Computed values

Crystal & Space group & Case & Functional & Remark & Computed E_g [eV] & experimental value \\
\hline
BaZn2Sb2 (0 1 0) surface & Pnma, No. 62 & 6.7 Å film & DFT-PBEsol & - & 0.56 & - \\
Ruddlesden-Popper Sr2SnO4 & I4/mmm & - & hybrid DFT (HSE06) & - & 4.53 & Sr2SnO4 (Cmce): optical gap 4.6 eV (roughly, at an unstated temperature, by optical absorption) \\
ScSi2TaO8 & I-4m2 & - & HSEsol & - & 5.28 & - \\
Al6AsSb5 & C2 & (100) surface, 6.4 Å film & TPSS & - & 0.20 & - \\
Ru2NiCuAl4 (1 0 0) surface & I4mm, No. 107 & 4.0 Å film & hybrid DFT (HSE06) & - & 0.00 & - \\
silver tetrathioarsenate (1 0 0) surface & Pmn2_1, No. 31 & 15.5 Å film & BLYP+D3 & - & 1.12 & - \\
Ti4WCo3 & P4/mmm & (110) surface, 10.7 Å film & DFT (r2SCAN) & - & 0.00 & - \\
ZrSn2S2Se4 & Cm, No. 8 & two-dimensional structure, 2 layers & HSE12s & - & 1.06 & - \\
Hf3Zn2In & - & (101) slab, about 12 Å thick ({301} on the underlying tetragonal axes), with Ag for the outermost Zn & hybrid DFT (HSE06) & - & 0.00 & - \\
Mg2ZrPb & P4/mmm, No. 123 & - & hybrid DFT (HSE06) & - & 0.00 & - \\
Li2PbGeS3Se & Cm & (010) surface, 18.4 Å film & EV93 & - & 2.41 & - \\
TiPdGe (11-20) surface & P6_3mc, No. 186 & 8.4 Å film & hybrid DFT (HSE06) & - & 0.00 & - \\
InSn & I41/amd & (110) surface, 5.1 Å film & DFT-PBEsol & - & 0.00 & bulk InSn (phase not stated): band gap 0 eV (a metal, no gap) \\
CuPtSb & Cmce & (001) surface, 12.9 Å film & HISS & - & 0.00 & - \\
Mg3RhCu2In3 (10-10) surface & P-62m, No. 189 & 6.6 Å film & HISS & - & 0.00 & - \\
Ag2TlAsS4 & I222, No. 23 & - & hybrid DFT (HSE06) & doubtful & 2.15 & - \\